Simulation summary

AuInO2 [P63/mmc] | PET-OMAD-S (machine-learned potential) | elastic stiffness constant C44 22.24 GPa | Poisson's ratio νH in the Hill approximation 0.366 | polycrystalline longitudinal elastic wave velocity vl 4.345 km/s | S-wave velocity of the polycrystalline material 1.997 km/s | Debye temperature from elastic constants 273.9 K
Na2AuSn [F-43m] | DFT (PBEsol) | elastic stiffness constant C44 23.02 GPa | Poisson's ratio νH in the Hill approximation 0.327 | polycrystalline longitudinal elastic wave velocity vl 3.038 km/s | S-wave velocity of the polycrystalline material 1.540 km/s | Debye temperature from elastic constants 186.3 K
ilmenite CdTiO3 [R-3] | DFT (PBEsol) | elastic stiffness constant C44 39.27 GPa | Poisson's ratio νH in the Hill approximation 0.357 | polycrystalline longitudinal elastic wave velocity vl 6.360 km/s | S-wave velocity of the polycrystalline material 2.996 km/s | Debye temperature from elastic constants 441.2 K; vs measured: longitudinal speed of sound = 6.49 km/s (ilmenite structure, polycrystal), transverse speed of sound = 3.23 km/s (ilmenite structure, polycrystal)
Mg3Sb2 [P-3m1], at 3 GPa | DFT (PBEsol) | elastic stiffness constant C44 23.25 GPa | Poisson's ratio νH in the Hill approximation 0.328 | polycrystalline longitudinal elastic wave velocity vl 4.498 km/s | S-wave velocity of the polycrystalline material 2.277 km/s | Debye temperature from elastic constants 262.2 K; vs measured: Mg3Sb2 (P-3m1) at ambient pressure: longitudinal speed of sound = 3.794 km/s (polycrystal, resonant ultrasound spectroscopy), transverse speed of sound = 1.98 km/s, Debye temperature = 241 K (single crystal, calorimetric, T^3 term of low-temperature heat capacity)
Cu [Fm-3m] | r2SCAN meta-GGA | elastic stiffness constant C44 91.51 GPa | Drude ħω_p (rms average over x, y and z) 9.252 eV | direction-averaged resistivity scaling figure of merit (ρ0λ) 6.583 10⁻¹⁶ Ω m² | Poisson's ratio νH in the Hill approximation 0.342 | polycrystalline longitudinal elastic wave velocity vl 5.096 km/s | S-wave velocity of the polycrystalline material 2.498 km/s; vs measured: C44 = 75.39 GPa (single crystal, 300 K), plasma energy = 8.4 eV (300 K, infrared Drude fit), Poisson's ratio = 0.35 (annealed), longitudinal speed of sound = 4760 m/s (fcc), transverse speed of sound = 2325 m/s (298 K, annealed)
AlTiC2 [R-3m] | PET-OMat-S (machine-learned potential) | elastic stiffness constant C44 78.11 GPa | Poisson's ratio νH in the Hill approximation 0.311 | polycrystalline longitudinal elastic wave velocity vl 8.969 km/s | S-wave velocity of the polycrystalline material 4.696 km/s | Debye temperature from elastic constants 725.5 K
Zr3MoAl2N2 [P3m1] | MACE-MPA-0 (machine-learned potential) | elastic stiffness constant C44 81.48 GPa | Poisson's ratio νH in the Hill approximation 0.281 | polycrystalline longitudinal elastic wave velocity vl 6.218 km/s | S-wave velocity of the polycrystalline material 3.433 km/s | Debye temperature from elastic constants 455.1 K
HgZn2Se2Te [P3m1] | DFT (PBEsol) | elastic stiffness constant C44 18.41 GPa | Poisson's ratio νH in the Hill approximation 0.331 | polycrystalline longitudinal elastic wave velocity vl 3.548 km/s | S-wave velocity of the polycrystalline material 1.784 km/s | Debye temperature from elastic constants 200.3 K
ε-zirconium(II) hydride [I4/mmm] | PET-OMAD-S (machine-learned potential) | elastic stiffness constant C44 22.96 GPa | Poisson's ratio νH in the Hill approximation 0.416 | polycrystalline longitudinal elastic wave velocity vl 5.229 km/s | S-wave velocity of the polycrystalline material 1.980 km/s | Debye temperature from elastic constants 322.4 K
magnesium germanium nitride (MgGeN2) [R-3m] | PET-MAD-S 1.6+D3(BJ) (machine-learned potential) | elastic stiffness constant C44 149.2 GPa | Poisson's ratio νH in the Hill approximation 0.198 | polycrystalline longitudinal elastic wave velocity vl 8.791 km/s | S-wave velocity of the polycrystalline material 5.398 km/s | Debye temperature from elastic constants 845.5 K
LaRh2Si2 [I4/mmm] | PET-OMAD-S (machine-learned potential) | elastic stiffness constant C44 92.77 GPa | Poisson's ratio νH in the Hill approximation 0.260 | polycrystalline longitudinal elastic wave velocity vl 5.457 km/s | S-wave velocity of the polycrystalline material 3.108 km/s | Debye temperature from elastic constants 399.0 K; vs measured: Debye temperature = 330 K
NbRu2Ir [P4/mmm] | PET-MAD-S 1.6 (machine-learned potential) | elastic stiffness constant C44 184.8 GPa | Poisson's ratio νH in the Hill approximation 0.282 | polycrystalline longitudinal elastic wave velocity vl 5.547 km/s | S-wave velocity of the polycrystalline material 3.056 km/s | Debye temperature from elastic constants 414.6 K
TiTaN2 [P-6m2] | PET-OMat-S (machine-learned potential) | elastic stiffness constant C44 99.76 GPa | Poisson's ratio νH in the Hill approximation 0.287 | polycrystalline longitudinal elastic wave velocity vl 6.886 km/s | S-wave velocity of the polycrystalline material 3.761 km/s | Debye temperature from elastic constants 576.3 K
wurtzite ZnS [P63mc], at 7.5 GPa | PET-OMAD-S (machine-learned potential) | elastic stiffness constant C44 26.77 GPa | Poisson's ratio νH in the Hill approximation 0.363 | polycrystalline longitudinal elastic wave velocity vl 5.796 km/s | S-wave velocity of the polycrystalline material 2.688 km/s | Debye temperature from elastic constants 345.7 K; vs measured: ZnS (P63mc) at ambient pressure: C44 = 28.6 GPa, Poisson's ratio = 0.31 (single crystal); ZnS (cubic, F-43m) at ambient pressure: Debye temperature = 315 K (300 K); ZnS (sphalerite, F-43m) at ambient pressure: longitudinal speed of sound = 5.36 km/s, transverse speed of sound = 2.56 km/s
w-indium mononitride | DFT (PBEsol) | elastic stiffness constant C44 48.27 GPa | Poisson's ratio νH in the Hill approximation 0.324 | empirically predicted hardness HV 8.201 GPa | polycrystalline longitudinal elastic wave velocity vl 5.478 km/s | S-wave velocity of the polycrystalline material 2.796 km/s | Debye temperature from elastic constants 374.9 K; vs measured: Vickers hardness = 11.2 GPa, Debye temperature = 660 K (calorimetric, fit over narrow temperature range, heat capacity Debye fit); InN (P63mc): C44 = 55 GPa (film, grazing-incidence inelastic x-ray scattering)
chalcopyrite copper aluminium ditelluride | PET-OMAD-S (machine-learned potential) | elastic stiffness constant C44 29.75 GPa | Poisson's ratio νH in the Hill approximation 0.332 | polycrystalline longitudinal elastic wave velocity vl 3.989 km/s | S-wave velocity of the polycrystalline material 2.000 km/s | Debye temperature from elastic constants 222.7 K; vs measured: Debye temperature = 303 K (chalcopyrite)
AgCuAl [F-43m] | r2SCAN meta-GGA | elastic stiffness constant C44 7.54 GPa | Drude ħω_p (rms average over x, y and z) 9.317 eV | direction-averaged resistivity scaling figure of merit (ρ0λ) 7.050 10⁻¹⁶ Ω m² | Poisson's ratio νH in the Hill approximation 0.455 | polycrystalline longitudinal elastic wave velocity vl 4.076 km/s | S-wave velocity of the polycrystalline material 1.177 km/s
TaNbC [P3m1] | MACE-MPA-0 (machine-learned potential) | elastic stiffness constant C44 80.10 GPa | Poisson's ratio νH in the Hill approximation 0.322 | polycrystalline longitudinal elastic wave velocity vl 5.922 km/s | S-wave velocity of the polycrystalline material 3.036 km/s | Debye temperature from elastic constants 421.1 K
In2AlP2As [P3m1] | GFN1-xTB (tight binding) | elastic stiffness constant C44 18.51 GPa | Poisson's ratio νH in the Hill approximation 0.350 | empirically predicted hardness HV 3.251 GPa | polycrystalline longitudinal elastic wave velocity vl 4.581 km/s | S-wave velocity of the polycrystalline material 2.202 km/s | Debye temperature from elastic constants 253.7 K
AuIn2 [Fm-3m], at a pressure of 4 GPa | DFT (PBE) | elastic stiffness constant C44 23.66 GPa | Poisson's ratio νH in the Hill approximation 0.373 | polycrystalline longitudinal elastic wave velocity vl 3.227 km/s | S-wave velocity of the polycrystalline material 1.450 km/s | Debye temperature from elastic constants 170.4 K; vs measured: AuIn2 (CaF2 type, Fm-3m) at ambient pressure: Debye temperature = 187 K (calorimetric, extrapolated to 0 K)
rock-salt columbium carbide [Fm-3m], at a pressure of 2 GPa | DFT (PBEsol) | elastic stiffness constant C44 183.3 GPa | Poisson's ratio νH in the Hill approximation 0.221 | polycrystalline longitudinal elastic wave velocity vl 8.903 km/s | S-wave velocity of the polycrystalline material 5.326 km/s | Debye temperature from elastic constants 790.5 K; vs measured: NbC (Fm-3m) at ambient pressure: Debye temperature = 761 K (calorimetric, per gram-atom basis, average or preferred value, low-temperature heat capacity); NbC (fcc, Fm-3m) at ambient pressure: Poisson's ratio = 0.21; NbC (rock salt, Fm-3m) at ambient pressure: C44 = 150 GPa (single crystal)
HfVCSi [P4/mmm] | PET-OMat-S (machine-learned potential) | elastic stiffness constant C44 43.63 GPa | Poisson's ratio νH in the Hill approximation 0.293 | polycrystalline longitudinal elastic wave velocity vl 5.536 km/s | S-wave velocity of the polycrystalline material 2.993 km/s | Debye temperature from elastic constants 409.2 K
TiTaGe2 [P4/mmm] | MACE-MPA-0 (machine-learned potential) | elastic stiffness constant C44 33.13 GPa | Poisson's ratio νH in the Hill approximation 0.317 | polycrystalline longitudinal elastic wave velocity vl 5.140 km/s | S-wave velocity of the polycrystalline material 2.661 km/s | Debye temperature from elastic constants 342.7 K
beta-trilithium antimonide | DFT (PBEsol) | elastic stiffness constant C44 50.32 GPa | Poisson's ratio νH in the Hill approximation 0.179 | polycrystalline longitudinal elastic wave velocity vl 4.519 km/s | S-wave velocity of the polycrystalline material 2.827 km/s | Debye temperature from elastic constants 359.9 K